Simulation summary

Crystal; Space group; Case; Method; Remark; Result; experiment
hexagonal RhCo; #187; -; GGA-PBEsol; -; "lattice constant a 2.618 Å; lattice constant c 4.135 Å; density 10.95 g/cm³; mean distance to the nearest neighbour 2.561 Å; shortest distance between two atoms 2.561 Å"; -
hexagonal TaWTe4; #187; -; GGA-PBEsol; doubtful; density of states within about 0.4 eV of the Fermi level 0.434 states/eV per atom; -
trigonal TiSSe; #156; ultrathin sheet, thickness 1 layer; PBE+D3(BJ); -; cleavage energy 0.54 J/m2; -
trigonal Al6As5Sb; #156; Te on the As site (site 2 of 5), site fraction 1/20; MACE-MPA-0 (machine-learned potential); -; substitution energy 0.38 eV; -
hexagonal MnNiAl; #194; (11-20) face, 6.2 Å thick film; DFT-LDA; doubtful: it includes the strain energy of another functional's geometry; surface energy 2.51 J/m2; -
rhombohedral ordered Ba0.5Sr0.5TiO3; #160; -; SevenNet-l3i5 (machine-learned potential); -; energy of formation -3.11 eV/atom; -
hcp lutetium; -; (0001) face, 13.7 Å thick film; GGA-PBE; -; work function 3.33 eV; Lu (P63/mmc): work function 3.3 eV (experimental value quoted from Michaelson's 1977 compilation)
rhombohedral Ag (elemental silver); #166; (0001) face, 4.9 Å thick film; rev-vdW-DF2; -; surface energy 0.98 J/m2; Ag (Fm-3m): mean surface energy 1.1 J/m²
rhombohedral ordered Si0.5Ge0.375Sn0.125; #160; Bi on the Sn site, site fraction 1/4; r2SCAN meta-GGA; doubtful: it includes the strain energy of another functional's geometry; substitution energy 1.23 eV; -
TaWSi4; Cmmm; -; GGA-PBEsol; -; "lattice constant a 4.574 Å; lattice constant b 7.978 Å; lattice constant c 4.575 Å; density 9.492 g/cm³; mean distance to the nearest neighbour 2.645 Å; shortest distance between two atoms 2.644 Å"; -
tetragonal ordered YSc0.5In0.5N2; #119; -; MACE-MPA-0 (machine-learned potential); without LO-TO splitting; top optical phonon 477 cm-1; -
cubic PdPt3; #221; -; GGA-PBE; -; volume 15.5 Å³/atom; -